Calculated properties

Calculations on MnPt4Pd3 (I4/mmm) with r2SCAN-L yield a density of states within about 0.2 eV of the Fermi level of 1.196 states/eV per atom, a spin polarisation near the Fermi level of 6.51 % and a largest spin moment on one atom of 3.967 μB. Calculations on hexagonal FeGe (P6/mmm) (uniaxial strain ε = +2.4% along [11-20]) with AM05 yield a density of states within about 0.2 eV of the Fermi level of 0.889 states/eV per atom, a spin polarisation near the Fermi level of -60.43 % and a largest spin moment on one atom of 1.485 μB. Experiment gives unstrained FeGe (B35-type hexagonal kagome (CoSn type), P6/mmm) an ordered moment of 1.5 μB (single crystal, for Fe, neutron scattering). Calculations on C11b Cr2Al with DFT (r2SCAN) yield a density of states within about 0.2 eV of the Fermi level of 0.780 states/eV per atom and a mean Fermi velocity of 3.023 10⁵ m/s. Calculations on a two-dimensional structure of ZrSn3Se8 with PBEsol+SOC yield a density of states within about 0.2 eV of the Fermi level of 0.122 states/eV per atom. Calculations on Sc4CoZnAlGa (R3m) with DFT (PBEsol) yield a density of states within about 0.2 eV of the Fermi level of 0.536 states/eV per atom, a spin polarisation near the Fermi level of 9.78 % and a largest spin moment on one atom of 0.860 μB. With DFT (PBEsol), we obtain for HfFe4Al (F-43m) (ferromagnetic alignment) a density of states within about 0.2 eV of the Fermi level of 0.719 states/eV per atom, a spin polarisation near the Fermi level of 6.29 % and a largest spin moment on one atom of 1.527 μB. Calculations on TaCrW2C3 (R3m) (at 12 GPa) with MGGAC yield a density of states within about 0.2 eV of the Fermi level of 0.490 states/eV per atom. With DFT (r2SCAN), we obtain for TaCr2CN2 (P3m1) a density of states within about 0.2 eV of the Fermi level of 0.353 states/eV per atom. Calculations on trigonal BaSi2 (P-3m1) (uniaxial strain ε = -1% along [1-100]) with DFT (r2SCAN) yield a density of states within about 0.2 eV of the Fermi level of 0.282 states/eV per atom, a mean Fermi velocity of 5.760 10⁵ m/s, an energy relative to the unstrained cell of 0.712 meV/atom and a uniaxial stress, positive in tension of -0.928 GPa. Calculations on Cr6InSi (Pm-3) with DFT (PBEsol) yield a density of states within about 0.2 eV of the Fermi level of 0.621 states/eV per atom, a shear modulus (Hill average) of 116.6 GPa, a Young's modulus (Hill average) of 296.1 GPa, an elastic constant C11 of 395.0 GPa, an elastic constant C12 of 124.2 GPa and an elastic constant C44 of 105.5 GPa. Calculations on AuSn4 (I41/a) with SCAN yield a density of states within about 0.2 eV of the Fermi level of 0.477 states/eV per atom. Calculations on MoWIr4Ga2 (P4/mmm) with hybrid DFT (HSE06) yield a density of states within about 0.2 eV of the Fermi level of 0.215 states/eV per atom. Calculations on HfNb2MoC4 (C2/m) with LAK yield a density of states within about 0.2 eV of the Fermi level of 0.406 states/eV per atom. Calculations on Ba2Co3O5 (Immm) with AM05 yield a density of states within about 0.2 eV of the Fermi level of 0.886 states/eV per atom, a spin polarisation near the Fermi level of -69.11 % and a largest spin moment on one atom of 2.333 μB. With DFT (r2SCAN), we obtain for Mn2CoPt2Pd3 (Amm2) (at a pressure of 5 GPa) a density of states within about 0.2 eV of the Fermi level of 0.478 states/eV per atom, a spin polarisation near the Fermi level of -16.83 % and a largest spin moment on one atom of 3.924 μB. Calculations on AsSb2Te4 (R-3m) with DFT (LDA) yield a density of states within about 0.2 eV of the Fermi level of 0.512 states/eV per atom, a shear modulus (Hill average) of 14.10 GPa, a Young's modulus (Hill average) of 38.75 GPa, an elastic constant C11 of 73.26 GPa, an elastic constant C12 of 47.95 GPa and an elastic constant C13 of 39.33 GPa.